DFT (r2SCAN) run on rhombohedral BaCrF₆ (space group #166), -0.5% biaxial strain in the (0001) plane finished: volume per atom = 13.8 Å³ per atom [expt.: unstrained BaCrF6 (R-3m): volume 13.83 Å³/atom (diffraction)]
HISS run on tetragonal RuPt₂Ag (space group #123) finished: near-Fermi-level density of states (DOS, window half-width ≈ 0.2 eV) = 0.592 states/eV per atom, average band velocity magnitude at E_F = 5.176 10⁵ m/s
DFT-PBEsol run on RbGeSbBr6 (space group P312) finished: volume per atom = 37.5 Å³ per atom
DFT-PBEsol run on trigonal Ti₃Al₃Si₂C₄ (space group #164) finished: near-Fermi-level density of states (DOS, window half-width ≈ 0.4 eV) = 0.273 states/eV per atom
hybrid DFT (HSE06) run on monoclinic TlHSe (space group #6) finished: theoretical E_g^dir = 1.568 eV, hole effective mass m_h* harmonically averaged over directions = 0.245 m_0
LAK run on monoclinic CaMnS₂O₈ (space group #12) finished: total magnetic moment per atom = 0.42 μB/atom
hybrid DFT (HSE06) run on monoclinic TiTaWMo (space group #6) finished: near-Fermi-level density of states (DOS, window half-width ≈ 0.2 eV) = 0.751 states/eV per atom, average band velocity magnitude at E_F = 4.668 10⁵ m/s
OFR2 run on orthorhombic SrAgSn (space group #44) finished: near-Fermi-level density of states (DOS, window half-width ≈ 0.2 eV) = 0.360 states/eV per atom
AM05 run on B2NP (space group I-42d), at 3 GPa finished: theoretical E_gap = 2.22 eV
DSH run on rhombohedral K₂TlAsI₆ (space group #146) finished: theoretical E_gap = 2.28 eV
DFT (r2SCAN) run on orthorhombic Ir₂RhAl₃ (space group #65), -2% biaxial strain in the (001) plane finished: lattice parameter a = 4.141 angstrom, b = 12.42 angstrom, unit-cell edge length c = 3.067 angstrom, density ρ = 11.96 g cm⁻³, nearest-neighbor distance averaged over all atoms = 2.570 angstrom, shortest Ir–neighbor distance in the first coordination shell = 2.576 angstrom
hybrid DFT (HSE06) run on tetragonal Mg₂Y₃Ag (space group #123) finished: formation enthalpy = -0.21 eV/atom
DFT-PBEsol run on tetragonal Al₂HfZn₃ (space group #123) (remark: without LO-TO splitting) finished: highest Γ-point phonon frequency = 287 cm⁻¹
WC run on rhombohedral LaGaO₃ (space group #167), +1.2% biaxial strain in the (0001) plane finished: volume per atom = 12.0 Å³ per atom [expt.: unstrained LaGaO3 (R-3c): volume 11.91 Å³/atom (diffraction)]
DFT-PBEsol run on tetragonal ZrNbAs (space group #139) finished: bulk modulus B = 163 GPa
DFT (r2SCAN) run on CdSiN2 (space group I-42d), +1.2% biaxial strain in the (001) plane finished: ε_⊥ (normal to the (001) plane) = -1.661 %